Computed values

## β-quartz silicon(IV) oxide, +0.5% uniaxial strain parallel to [1-100]
MACE-MPA-0 (machine-learned potential) results
average volume per atom: 14.0 A^3/atom
measured: unstrained SiO2 (P6222): volume = 13.23 Å³/atom (diffraction)

## Zn4S3Te in P3m1
Stillinger-Weber (force field) results
remark: without LO-TO splitting
highest optical phonon frequency at Γ: 449 1/cm